Computed values

YScO3 (Pnma, #62), temperature: 300; Boltzmann equation in PET-MAD, on a structure that the potential relaxed and DFT didn't; mean LTC at 300 K (phonon Boltzmann equation, machine-learned force field) 4.47 W/m-K; phonon thermal conductivity in the direction of highest conductivity at 300 K from Boltzmann transport calculations with an ML potential 5.11 W/m-K; MLIP-BTE phonon thermal conductivity at 300 K, minimised over all directions 3.69 W/m-K; max/min LTC anisotropy at 300 K (MLIP-BTE) 1.39; κL,avg (300 K, isotopically pure, BTE, MLIP) 4.48 W/m-K; average fractional linewidth Γ/ω at T = 300 K from the phonon BTE with an ML potential 2.70 % [expt.: YScO3 (cubic sesquioxide, Ia-3): thermal conductivity = 4.1 W/(m K) (single crystal, undoped)]
double perovskite Ca3WO6; HSE06 hybrid DFT; computed direct gap Eg^dir 4.90 eV; computed band-gap energy (incl. SOC) 4.65 eV [expt.: band gap = 3.6 eV (powder, diffuse reflectance)]
CaLaZn10(11-22) surface (P6/mmm, #191); r2SCAN meta-GGA; γ_surf 1.05 J/m^2
chalcopyrite CuGaTe2 (I-42d, #122); r2SCAN meta-GGA; density ρ 5.91 g/cm³; E_compound − E_competing phases -36 meV per atom; E_coh per atom 3.16 eV per atom [expt.: density = 5.99 g/cm³ (chalcopyrite), cohesive energy = 3.239 eV per atom (heat of atomization)]
Cs2Ag2HfS4 (P4_2/mcm, #132); r2SCAN+rVV10; average volume per atom 28.3 Å^3/atom
AlSe (P6_3/mmc, #194); optB86b-vdW; density ρ 3.50 g/cm³; E_compound − E_competing phases 1 meV per atom
Pt5Ge2 (C2/c, #15); r2SCAN meta-GGA; incompressibility 193 GPa
VTc2Si (Fm-3m, #225); DFT (PBEsol); room-temperature resistivity 14.3 uOhm cm
LiLa2FeO6 (R-3, #148); r2SCAN meta-GGA (remark: without scattering by spins); lattice contribution to the thermal conductivity along a at 300 K (Boltzmann transport, r2SCAN functional) 2.00 W/m-K; lattice contribution to the thermal conductivity along b at 300 K (Boltzmann transport, r2SCAN meta-GGA) 2.00 W/m-K; κL,c(300 K) from DFT (r2SCAN) + phonon BTE 2.86 W/m-K; average LTC at 300 K excluding isotope scattering, from r2SCAN Boltzmann transport calculations 2.31 W/m-K; maximum directional lattice thermal conductivity at 300 K from the Boltzmann transport equation with r2SCAN 2.86 W/m-K
Ba4Zr3S10 (I4/mmm); r2SCAN+rVV10; mode-averaged longitudinal polar-optical phonon energy 35 meV; total (electronic + ionic) dielectric constant used for polaron modeling 62.2
orthorhombic Ni3Sb(001) surface, non-spin-polarized; r2SCAN meta-GGA; work function φ 4.67 eV
Ti3O3N2 (Cmcm, #63); r2SCAN+U; computed band gap 2.06 eV
In5PbSb3Te(03-1) surface (P1, #1); r2SCAN+rVV10; γ_surf 0.49 J/m^2
Mg2Ga2SeS4 (P-3m1, #164); Boltzmann equation in r2SCAN+rVV10; coherence fraction κC/(κP + κC) at 300 K from r2SCAN BTE calculations 1.77 %; mean relative phonon linewidth at 300 K (dispersion-corrected r2SCAN) 1.5 %
Sc2SbS (R-3m, #166); r2SCAN, with independent particles; film extinction coefficient at 365 nm 1.85; n (film, λ = 365 nm) 2.29
Y4Pd3Ga (Pmm2, #25); r2SCAN, intrinsic part, bands filled at 300 K; collinear spin Hall conductivity from r2SCAN with spins parallel to the spin current 73 ħ/e S/cm; intrinsic spin Hall conductivity calculated with r²SCAN 18 ħ/e S/cm
IrPt4 (R-3m, #166); r2SCAN meta-GGA; density ρ 21.29 g/cm³; E_compound − E_competing phases 34 meV per atom; total DOS at the Fermi energy 1.60 per eV per atom
CaV4O10 (Pmm2, #25); Boltzmann equation in the hybrid HSE06; coherence (tunnelling) conductivity normalised to total κL at 300 K (HSE06 + BTE) 9.70 %; average fractional linewidth Γ/ω at T = 300 K from the HSE06 phonon BTE 2.50 %
BiMoO4 (Cmcm); vdW-DF3-opt2; density ρ 7.49 g/cm³; E_compound − E_competing phases -1 meV per atom; total DOS at the Fermi energy 0.20 per eV per atom
TaFeB(21-31) surface (P-62m, #189); r2SCAN meta-GGA; γ_surf 3.51 J/m^2
PS2 (P21); r2SCAN+rVV10; lattice contribution to the thermal conductivity along a at 300 K (Boltzmann transport, r2SCAN functional) 1.59 W/m-K; lattice contribution to the thermal conductivity along b at 300 K (Boltzmann transport, r2SCAN meta-GGA) 0.97 W/m-K; κL,c(300 K) from DFT (r2SCAN) + phonon BTE 1.63 W/m-K; Λ at κ_cum/κL = 0.5 (r2SCAN phonon BTE, 300 K) 18.1 nm; average LTC at 300 K excluding isotope scattering, from r2SCAN Boltzmann transport calculations 1.49 W/m-K; four-phonon scattering rate of heat-carrying phonons normalized to their total rate at 300 K (Boltzmann equation, r2SCAN functional) 8.9 %
MgCd2S3 (Cmc2_1, #36); PBEsol, with HSE06's band energies; ambipolar mobility 31.9 cm2/V·s
alpha-SnSe; HSE06 hybrid DFT; computed band gap 0.96 eV [expt.: band gap = 0.9 eV (orthorhombic)]
RbAgPS3 (C2/m, #12); Boltzmann equation in the hybrid HSE06; coherence (tunnelling) conductivity normalised to total κL at 300 K (HSE06 + BTE) 29.73 %; κL anisotropy (max/min) at 300 K from the HSE06 phonon BTE 3.56; lattice contribution to the thermal conductivity at 300 K, minimized over direction (Boltzmann equation, HSE06 hybrid functional) 0.22 W/m-K; average fractional linewidth Γ/ω at T = 300 K from the HSE06 phonon BTE 7.49 %; κl,avg (HSE06, T = 300 K) 0.431 W/m-K